DFT results

Calculations on NaGaO2 [R3m] with vdW-DF2 yield an atomic volume of 11.5 Å³ per atom. In experiments on NaGaO2 (Pna21), the volume is 13.12 Å³/atom (diffraction).

With PBEsol, we obtain for Na4BaAs2 [R-3m] a me* of 0.08 m_e.

Calculations on RbAu3Si [R3m] (biaxially strained by +0.5% in the (11-20) plane) with optB88-vdW yield an E_strain of 0.320 meV/atom and an average in-plane stress (tensile positive) of 0.432 GPa.

Calculations on Pt4ZrS5Se5 [P3m1] with rVV10 yield an average DOS within approximately ±0.4 eV of the Fermi level of 0.216 states/eV per atom.